Computed values

K3YIr2O9 (space group P-6m2) was studied in DFT-r2SCAN, where its mean atomic volume equals 14.7 Å³/atom.

triclinic GeAs$_{2}$O$_{4}$F$_{2}$ (space group P1, no. 1) was studied in DFT-PBE, where its mean atomic volume equals 20.2 Å³/atom.

Within DFT-r2SCAN, hexagonal ScPdAl (space group P$\bar{6}$2m, no. 189) is found to have a mean atomic volume of 17.5 Å³/atom.

Within PBE0, elpasolite Cs$_{2}$NaInF$_{6}$ is found to have a mean atomic volume of 18.0 Å³/atom. Experiment gives it a volume of 17.65 Å³/atom (diffraction).

Within DFT-r2SCAN, perovskite RbMnF3 (space group Pm-3m) is found to have a mean atomic volume of 15.2 Å³/atom.

Within DFT-r2SCAN, orthorhombic calcium carbide (space group Cmc2$_{1}$, no. 36) is found to have a mean atomic volume of 16.2 Å³/atom. In experiments on CaC2 (P-1), the volume is 16.32 Å³/atom (diffraction).

Within r2SCAN+U, monoclinic Li$_{2}$AlCrO$_{4}$ (space group P2/m, no. 10) is found to have a mean atomic volume of 8.4 Å³/atom.

tetragonal ordered Rb$_{0.5}$Li$_{0.5}$Br (space group I$\bar{4}$2d, no. 122) was studied in DFT-r2SCAN, where its mean atomic volume equals 31.8 Å³/atom. In experiments on Rb0.5Li0.5Br (Cmcm), the volume is 31.56 Å³/atom (diffraction).

RbCu2Br3 (space group Cmcm) was studied in DFT-r2SCAN, where its mean atomic volume equals 28.5 Å³/atom.

MgMnFeOsO6 (space group R3) was studied in DFT-r2SCAN, where its mean atomic volume equals 10.6 Å³/atom.

Within DFT-r2SCAN, cubic NaCrTe$_{2}$ (space group Fd$\bar{3}$m, no. 227) is found to have a mean atomic volume of 25.9 Å³/atom.

cubic zinc nitride (space group Ia$\bar{3}$, no. 206) was studied in DFT-HSE06, where its mean atomic volume equals 11.6 Å³/atom.

CsRbCN2 (space group P-3m1) was studied in DFT-r2SCAN, where its mean atomic volume equals 27.8 Å³/atom.

orthorhombic GdTiMoN$_{4}$ (space group Cmc2$_{1}$, no. 36) was studied in DFT-r2SCAN, where its mean atomic volume equals 11.3 Å³/atom.

Within DFT-PBE, ZrBr (space group C2/m) is found to have a mean atomic volume of 26.1 Å³/atom. Experiment gives ZrBr (R-3m) a volume of 24.86 Å³/atom (diffraction).

tavorite iron fluorosulfate (space group C2/c, no. 15) was studied in r2SCAN+U, where its mean atomic volume equals 12.3 Å³/atom.

tetragonal Rb$_{3}$Cd$_{2}$F$_{7}$ (space group I4/mmm, no. 139) was studied in DFT-r2SCAN, where its mean atomic volume equals 18.4 Å³/atom.

Within r2SCAN+rVV10, orthorhombic K$_{3}$AuPb$_{4}$ (space group Pmmn, no. 59) is found to have a mean atomic volume of 36.7 Å³/atom.

monoclinic CuMnGaSe$_{3}$ (space group Cm, no. 8) was studied in DFT-r2SCAN, where its mean atomic volume equals 22.9 Å³/atom.

Within DFT-PBE, cubic MgAg$_{2}$In (space group Fm$\bar{3}$m, no. 225) is found to have a mean atomic volume of 19.4 Å³/atom.

Within DFT-PBE, trigonal LaAuAs (space group P$\bar{3}$m1, no. 164) is found to have a mean atomic volume of 24.3 Å³/atom.

Within DFT-r2SCAN, KPtAu (space group Imma) is found to have a mean atomic volume of 20.8 Å³/atom.

Within DFT-PBE, cubic germanium telluride is found to have a mean atomic volume of 27.2 Å³/atom. In the lab, it shows a volume of 27.16 Å³/atom (diffraction).

V2Fe3IrBe2 (space group Pn-3m) was studied in DFT-r2SCAN, where its mean atomic volume equals 10.8 Å³/atom.

Within r2SCAN+D4, Ge2HS4Cl (space group P1) is found to have a mean atomic volume of 22.9 Å³/atom.

rhombohedral TlReF$_{6}$ (space group R$\bar{3}$m, no. 166) was studied in DFT-r2SCAN, where its mean atomic volume equals 16.5 Å³/atom.

Within DFT-r2SCAN, tetragonal Li$_{3}$CuZn$_{2}$In$_{2}$ (space group I$\bar{4}$m2, no. 119) is found to have a mean atomic volume of 16.0 Å³/atom.

rhombohedral cesium antimony chloride (space group R3m, no. 160) was studied in r2SCAN+rVV10, where its mean atomic volume equals 31.4 Å³/atom. When Cs3Sb2Cl9 (P321) is measured, the volume is 33.68 Å³/atom (diffraction).

MnRhO3 (space group R-3) was studied in r2SCAN+U, where its mean atomic volume equals 10.6 Å³/atom.

cubic silver fluoride (space group Pm$\bar{3}$m, no. 221) was studied in DFT-HSE06, where its mean atomic volume equals 13.7 Å³/atom. Measurements on AgF (Fm-3m) find a volume of 14.89 Å³/atom (diffraction).

orthorhombic dicobalt phosphide (space group Amm2, no. 38) was studied in r2SCAN+rVV10, where its mean atomic volume equals 10.6 Å³/atom. In experiments on Co2P (Pnma), the volume is 10.92 Å³/atom (diffraction).

tetragonal Ba$_{2}$Mn$_{4}$AsP$_{3}$ (space group P4mm, no. 99) was studied in DFT-r2SCAN, where its mean atomic volume equals 21.8 Å³/atom.